Measurements on Fe0.6Ni0.4 (alloy, Fm-3m) find a saturation moment per atom of 1.673 μB (5 K, SQUID magnetometry). DFT (PBEsol) predicts that tetragonal Fe3Ni2 (I4/mmm) has a net magnetic moment of 1.8 μB per atom.
optB86b-vdW gives a 2D form of rhombohedral TiPS3 (R-3) (2 layers thick) (remark: doubtful) a net magnetic moment of 0.1 μB per atom.
As measured, NiFe (alloy, Fm-3m) has a saturation moment per atom of 1.64 μB (magnetic induction). DFT (PBEsol) gives NiFe (P-6m2) a net magnetic moment of 1.5 μB per atom.
WC gives a (111) film of Rh (about 9 Å thick, with Co for the outermost Rh) a net magnetic moment of 1.2 μB per atom.
optB88-vdW predicts that orthorhombic Cd3CoSe4 (Amm2) has a net magnetic moment of 0.4 μB per atom.
DFT (PBE) gives RbMnBr3 (P63/mmc) a net magnetic moment of 1.0 μB per atom.
DFT (PBE) predicts that tetragonal TiTaRuCo (110) (P4mm) (slab thickness = 4.4 Å) has a net magnetic moment of 0.0 μB per atom.
Experimentally, CrTe2 (P-3m1) has a saturation moment per atom of 0.5667 μB. DFT-LDA gives 1T-CrTe2 a net magnetic moment of 0.8 μB per atom.
DFT (PBEsol) gives trigonal CoCu2 (P-3m1) a net magnetic moment of 0.5 μB per atom.
revPBE gives B2 CoFe (110) (Pm-3m) (slab thickness = 6.0 Å) a net magnetic moment of 2.3 μB per atom.
RPBE gives a 2D form of CdI2-type FeBr2 (4 layers thick) a net magnetic moment of 1.3 μB per atom.
r2SCAN meta-GGA gives trigonal EuIn2Bi2 (P-3m1) a net magnetic moment of 1.4 μB per atom.
r2SCAN meta-GGA gives cubic TiCo2Mn (110) (Fm-3m) (slab thickness = 4.0 Å) (remark: doubtful) a net magnetic moment of 1.1 μB per atom.
DFT (PBEsol) gives hcp Co (0001) (slab thickness = 5.9 Å) a net magnetic moment of 1.6 μB per atom.
DFT (PBE) predicts that the (010) face of modderite (CoAs) (slab thickness = 3.5 Å) (remark: doubtful) has a net magnetic moment of 0.1 μB per atom.
Experimentally, Fe0.3333Co0.3333Ni0.3333 (alloy, Fm-3m) has a saturation moment per atom of 1.7 μB (5 K, SQUID magnetometry). DFT (PBE) gives orthorhombic FeCoNi (Imm2) a net magnetic moment of 1.6 μB per atom.